Crystal & Symmetry & System & Method & Remark & Average volume per atom [Å^3/atom] & observed \\
\hline
In2BP2As & I-4m2 & - & WC & - & 20.8 & - \\
Au₃Cu & I4/mmm & - & EAM (force field) & - & 15.7 & Au3Cu (Pm-3m): volume 15.76 Å³/atom (diffraction) \\
ordered Hf₀.₅Zr₀.₅Co₂ & F4̄3m & - & GGA-PBEsol & - & 13.0 & - \\
Sn₃Ge₃SeS₃Te₂ & P1 & P1 order with 38% unlike pairs & PET-OMAD-S (machine-learned potential) & - & 24.5 & - \\
HfZr₃S₃Se₅ & Cm & at 8 GPa & GFN1-xTB (tight binding) & doubtful: it relaxed to a cell whose proportions differ from the given one's by over 8% & 20.6 & - \\
Te₃Bi₄ & R3̄m & - & r²SCAN+D3(BJ) & - & 35.0 & - \\
CrInO4 & P-3m1 & - & HSE & - & 17.0 & - \\
Pb7Si4C3 & R3m & - & GGA-PBEsol & - & 23.7 & - \\